Simulation summary

1. Y2Cr2CSi2 (space group C2/m), Sb substituting for Si, 1 in 8: DFT-r2SCAN DOS within ~0.4 eV of EF 0.516 states/eV per atom
2. TiRhCuAl (space group F4̄3m, cubic): MVS DOS within ~0.4 eV of EF 0.674 states/eV per atom
3. gamma′-tetracobalt nitride: DFT (LDA) DOS within ~0.4 eV of EF 1.339 states/eV per atom, spin polarization near EF -65.27 %, largest local magnetic moment (spin contribution) 1.865 Bohr magnetons; vs expt.: Co4N (Pm-3m): ordered moment 1.48 μB (film, for Co, 300 K, XMCD)
4. Hf2TiSe4Te2, neutral Se vacancy (site 2 of 4) in a sheet, 27-atom cell: HISS DOS within ~0.4 eV of EF 0.275 states/eV per atom